Simulation summary

BeZnTe2 (space group I-42d), temperature: 300 by r²SCAN+rVV10 -> κph ∥ c (300 K, BTE, r2SCAN) 15.85 W/m-K
GaSiO3 (space group P-31m), temperature: 300, grain: 50 by r2SCAN -> κph ∥ c (300 K, BTE, r2SCAN) 29.66 W/m-K
Cd2Mg2TeSe3 (space group Cm), temperature: 300 by r²SCAN+rVV10 -> κph ∥ c (300 K, BTE, r2SCAN) 4.33 W/m-K
MgSiAsP (space group Cc), temperature: 300 by r2SCAN -> κph ∥ c (300 K, BTE, r2SCAN) 20.78 W/m-K
CuHg2AlTe4 (space group I-4), temperature: 300 by r²SCAN+rVV10 -> κph ∥ c (300 K, BTE, r2SCAN) 1.18 W/m-K
AlTaO4 (space group C2/m), temperature: 300 by r2SCAN -> κph ∥ c (300 K, BTE, r2SCAN) 14.83 W/m-K [expt.: thermal conductivity = 3.9 W/(m K) (polycrystal, 94.5% dense, 298 K, laser flash with DSC heat capacity)]
PdCs2C2 (space group P-3m1) by r2SCAN -> κph ∥ c (300 K, BTE, r2SCAN) 11.72 W/m-K, cutoff MFP giving half of the total lattice thermal conductivity at room temperature by the BTE with the r2SCAN meta-GGA 14.7 nm, directionally averaged lattice thermal conductivity κl at room temperature for a monoisotopic composition (Peierls–Boltzmann equation, r2SCAN) 4.75 W/m-K, four-phonon contribution to the total scattering rate of heat-carrying phonons at room temperature (BTE, r2SCAN) 18.9 %, max. principal κL (300 K, BTE, r2SCAN) 11.72 W/m-K
TiSrTeO6 (space group P312), temperature: 300 by r2SCAN -> κph ∥ c (300 K, BTE, r2SCAN) 4.18 W/m-K
ScCd2SbO6 (space group P2_1/c), temperature: 300 by r2SCAN -> κph ∥ c (300 K, BTE, r2SCAN) 4.09 W/m-K
HfSeS (space group P2_1/m), temperature: 300 by r²SCAN+rVV10 -> κph ∥ c (300 K, BTE, r2SCAN) 1.94 W/m-K
Mg3SeS2 (space group P-3m1), temperature: 300 by r2SCAN -> κph ∥ c (300 K, BTE, r2SCAN) 5.12 W/m-K
Cd3Mg2TeS4 (space group Cmc2_1), temperature: 300 by r2SCAN -> κph ∥ c (300 K, BTE, r2SCAN) 4.09 W/m-K
AlSiCN (space group Pmc2_1), temperature: 300, grain: 20 by r2SCAN -> κph ∥ c (300 K, BTE, r2SCAN) 198.04 W/m-K
zincblende cadmium telluride (space group F-43m), temperature: 300 by r2SCAN -> κph ∥ c (300 K, BTE, r2SCAN) 6.18 W/m-K [expt.: thermal conductivity = 5.9 W/(m K) (300 K)]
cubic cadmium selenide (space group F-43m), temperature: 300, grain: 20 by r2SCAN -> κph ∥ c (300 K, BTE, r2SCAN) 8.21 W/m-K [expt.: CdSe (hexagonal, point group 6mm, P63mc): thermal conductivity = 6.9 W/(m K) (single crystal, along c, 293 K)]
zinc silicon nitride (ZnSiN2) (space group I-42d), temperature: 300 by r2SCAN -> κph ∥ c (300 K, BTE, r2SCAN) 57.87 W/m-K, κL(isotopically pure)/κL(natural) − 1 (r2SCAN, 300 K) 4.7 %
Pt3CdO6 (space group Cmmm), temperature: 300 by r2SCAN -> κph ∥ c (300 K, BTE, r2SCAN) 51.91 W/m-K
AlSr2BaO4F (space group I4/mcm) by r2SCAN -> κph ∥ c (300 K, BTE, r2SCAN) 3.51 W/m-K
HfO2 (space group Pca21), temperature: 300, grain: 1 by r2SCAN -> κph ∥ c (300 K, BTE, r2SCAN) 12.35 W/m-K [expt.: HfO2 (phase not stated): thermal conductivity = 1.14 W/(m K) (298 to 698 K)]
CuBiTe2 (space group P3m1), temperature: 300 by r2SCAN -> κph ∥ c (300 K, BTE, r2SCAN) 0.96 W/m-K
Zn8TeSe7 (space group F-43m) by r2SCAN -> κph ∥ c (300 K, BTE, r2SCAN) 13.54 W/m-K
BeCd3Te4 (space group I-42m), temperature: 300, grain: 20 by r²SCAN+rVV10 -> κph ∥ c (300 K, BTE, r2SCAN) 3.51 W/m-K
Cu2ZnIn2S5 (space group C2221), temperature: 300 by r2SCAN -> κph ∥ c (300 K, BTE, r2SCAN) 7.58 W/m-K
chalcopyrite copper gallium telluride, temperature: 300 by r2SCAN -> κph ∥ c (300 K, BTE, r2SCAN) 11.80 W/m-K [expt.: thermal conductivity = 5.5 W/(m K) (polycrystal, 97% dense, 300 K, absolute steady-state method)]
Al10MgO16 (space group Cm), temperature: 300 by r2SCAN -> κph ∥ c (300 K, BTE, r2SCAN) 22.33 W/m-K
SnZnCuAgTe4 (space group I-4), temperature: 300 by r²SCAN+rVV10 -> κph ∥ c (300 K, BTE, r2SCAN) 3.12 W/m-K
GaCuSeS (space group Cc), temperature: 300 by r2SCAN -> κph ∥ c (300 K, BTE, r2SCAN) 8.56 W/m-K
InSnTe3 (space group R-3), temperature: 300 by r²SCAN+rVV10 -> κph ∥ c (300 K, BTE, r2SCAN) 0.72 W/m-K
ZnCu2SiTe2Se2 (space group P1), temperature: 300 by r2SCAN -> κph ∥ c (300 K, BTE, r2SCAN) 5.36 W/m-K
magnesium telluride (MgTe) (space group F-43m), temperature: 300 by r2SCAN -> κph ∥ c (300 K, BTE, r2SCAN) 18.16 W/m-K
AuLi3S2 (space group Ibam), temperature: 300 by r2SCAN -> κph ∥ c (300 K, BTE, r2SCAN) 3.75 W/m-K, κL(isotopically pure)/κL(natural) − 1 (r2SCAN, 300 K) 0.7 %
Be4LiP3 (space group Cmcm), temperature: 300 by r2SCAN -> κph ∥ c (300 K, BTE, r2SCAN) 10.13 W/m-K